Within rev-vdW-DF2, Ga2PBr (space group P3m1) is found to have a volume of 28 Å^3/atom.
SrO (space group P4/nmm) was studied in RPBE (remark: doubtful: it relaxed to a cell whose proportions differ from the given one's by over 8%), where its volume equals 20 Å^3/atom. As measured, SrO (Fm-3m) has a volume of 14.99 Å³/atom (diffraction).
ordered GaP0.5As0.5 (space group P-4m2) (+0.5% biaxial strain in the (100) plane) was studied in PBE, where its volume equals 23 Å^3/atom.
anatase TiO2 (space group I41/amd) (at 3 GPa) was studied in GFN1-xTB (tight binding), where its volume equals 10 Å^3/atom. As measured, TiO2 (I41/amd) at ambient pressure has a volume of 11.35 Å³/atom (298 K, diffraction).
Within PW91, ordered Zr0.5Ti0.5Ge0.5Si0.5O4 (space group I-4m2) (at 10 GPa) is found to have a volume of 11 Å^3/atom.
Within PBEsol, TiWTe8 (space group P422) is found to have a volume of 28 Å^3/atom.
NiTe (space group R3m) was studied in PBEsol, where its volume equals 18 Å^3/atom. As measured, NiTe (P63/mmc) has a volume of 18.15 Å³/atom (diffraction).
KCdSb (space group P4/nmm) (-1% biaxial strain in the (001) plane) was studied in PET-MAD-S 1.6 (machine-learned potential), where its volume equals 32 Å^3/atom.